Computed values

crystal; space group; case; method; volume [Å^3/atom]; measured
ScNiCr2O6; #146; uniaxial strain ∥ [11-20]: -2.4%; GGA-PBEsol; 9.7; -
Cu2SiS3; #44; -; PET-MAD-S 1.6 (machine-learned potential); 17.5; -
TaW2Mo8; #12; -; EAM (force field); 15.9; -
BaNi2Si; #160; -; HISS; 20.0; -
zinc-blende SiGe; F-43m; -1% uniaxial strain along [001]; OFR2; 21.0; -
zinc-blende InN; -; at 15 GPa; optB86b-vdW; 14.4; InN (P63mc) at ambient pressure: volume 15.39 Å³/atom (diffraction)
In4BNP4; #160; uniaxial strain ∥ [0001]: -2.4%; PET-OMat-S+D3(BJ) (machine-learned potential); 20.3; -
hexagonal TaB2; -; uniaxial strain ∥ [11-20]: +2.4%; MS2; 9.2; unstrained TaB2 (P6/mmm): volume 8.93 Å³/atom (diffraction)
LaTa2Si2; I4/mmm; -; r²SCAN; 20.0; -
FeCuSi; #63; -; SevenNet-l3i5 (machine-learned potential); 12.0; -
Fr2PdH4; #139; -; GGA-PBEsol; 24.7; -
CuBS2; I-42d; +1.6% biaxial strain in the (100) plane; r²SCAN; 14.3; -